How well do first-principles methods describe Sm2Co7B3 (P6/mmm)?

Lattice constant c: calculated: DFT (PBE) 12.69 Å | expt.: 12.77 Å (diffraction); 12.79 Å (298 K)
Volume: calculated: DFT (PBE) 11.86 Å³/atom; DFT (r2SCAN) 11.75 Å³/atom | expt.: 12.03 Å³/atom (diffraction)
Lattice constant a: calculated: DFT (PBE) 5.09 Å | expt.: 5.088 Å (298 K); 5.109 Å (diffraction)